Rh₃PtGaSi₃ (space group R3) | DFT-PBE | ρ_calc 9.92 g/cm^3 | decomposition energy (negative if stable) 62 meV per atom | energy of cohesion 5.58 eV/atom | N(EF) 0.15 per eV per atom
chromium trioxide (space group P3₁21) | r2SCAN+rVV10 | calculated VBM–CBM gap 2.13 eV [observed: CrO3 (Ama2): optical gap 2.0 eV]
Rb₂Sn₂O₃ (space group Pm3̄m) | r2SCAN+rVV10, averaged at 300 K | direction-averaged hole mass 0.56 mₑ
ThAl3 (space group P63/mmc) | PBEsol, at 300 K with vibrations | vibrationally corrected PBEsol equilibrium volume at 300 K 20.99 A^3/atom
Cs₂CuVS₄ (space group Fddd) | DFT-HSE06 | calculated VBM–CBM gap 2.29 eV
Si₃P₂ (space group C2/m) | DD-r2SCANH | DD-r²SCANH Eg(min. direct) − Eg(fundamental) 0.00 eV
NaSiC₂ (space group P3̄m1) | DFT-r2SCAN | formation energy from the elements 0.34 eV/atom
tetragonal molybdenum monoboride | DFT-r2SCAN | ρ_calc 8.58 g/cm^3 | decomposition energy (negative if stable) -106 meV per atom | N(EF) 0.32 per eV per atom [observed: density 8.77 g/cm³ (α, tetragonal, theoretical density)]
PdSnS (space group Pmn21) | r2SCAN+rVV10 | formation energy from the elements -0.55 eV/atom
tetragonal lead titanate, temperature: 300, bands: hse06, carriers: holes, doping: 19 | AMSET (r2SCAN's bands fitted to HSE06's, with spin-orbit coupling) | AMSET-calculated hole mobility μh at 300 K 43 cm2/V·s | second-best-axis μp at 300 K computed with AMSET 53 cm2/V·s | polar optical phonon (POP) fraction of intrinsic hole scattering at 300 K 64 % | polar optical phonon scattering rate of holes in the pure crystal at 300 K 46.6 per ps | μp from AMSET at 300 K and 10¹⁹ holes/cm³ 73 cm2/V·s | hole conductivity σp from AMSET (10¹⁹ holes/cm³, 300 K) 117 S/cm
SiH₂ (space group Cmcm), start: r²SCAN | G0W0@r2SCAN | G0W0-corrected r2SCAN minimum direct band gap 4.95 eV | minimum direct gap minus fundamental gap from G0W0 on top of r2SCAN 0.03 eV
RaBaBi (space group I4/mmm) | isotropic Eliashberg theory in r2SCAN | isotropic Eliashberg Tc (r2SCAN) 0.0 K
Li5AlS4 (space group P21/m) | DFT-HSE06 | calculated direct gap Eg^dir 4.86 eV | ρ_calc 1.91 g/cm^3 | decomposition energy (negative if stable) 13 meV per atom
Ga₇Si₂P₇ (space group Pmm2) | G0W0@r2SCAN (with r2SCAN's spin-orbit coupling added) | calculated smallest direct gap from G0W0 with spin-orbit coupling 2.06 eV | calculated minimum direct gap minus fundamental gap from G0W0 with spin-orbit coupling 0.04 eV
Li2Rh2Se3S (space group P3m1), temperature: 300, bands: hse06, carriers: holes, doping: 19 | strained cells' stresses (r2SCAN) | AMSET input longitudinal modulus 114 GPa
Ca₅Sb₂O₂ (space group I4/mmm) | DFT-HSE06 | calculated direct gap Eg^dir 1.14 eV | ρ_calc 3.68 g/cm^3 | decomposition energy (negative if stable) 118 meV per atom
CaPbClF₃ (space group P4/nmm) | G0W0 with the Bethe-Salpeter equation (from r2SCAN) | lowest direct excitonic transition energy from G₀W₀ and the Bethe–Salpeter equation 5.81 eV | calculated exciton binding energy included in the optical gap 0.56 eV
ThPtCd (space group Pnma) | r2SCAN, from the Fermi surface | average plasma frequency ωp 3.47 eV
LaTcSi (space group P4/nmm) | DFT-PBEsol | ρ_calc 6.91 g/cm^3 | N(EF) 0.66 per eV per atom
BaHg₂In₆ (space group P4/mmm), wavelength: 633, thickness: 10 | PBEsol, for the best-conducting or the mean polarisation | energy of the first plasmon for the polarisation of highest conductivity or averaged over polarisations 10.05 eV
Na₇Li₂Ca₃O₄ (space group P3̄m1) | DFT-r2SCAN | total magnetic moment per atom 0.00 μB/atom
Nb₂FeH₂ (space group I4/mmm) | DFT-r2SCAN | rms electron velocity at the Fermi level 3.43 10⁵ m/s
α-titanium nitride bromide (space group Pmmn) | r2SCAN+rVV10 | minimum interband spacing to the next-higher band over near-edge electron states 1.26 eV | minimum energy spacing between the highest and second-highest valence bands near the band edge 0.17 eV | electron effective mass averaged in the layer plane 0.28 mₑ
Na₂TiGeO₅ (space group Ima2) | DFT-r2SCAN | V/N 11.6 A^3/atom [observed: Na2TiGeO5 (P4/nmm): volume 12.71 Å³/atom (diffraction)]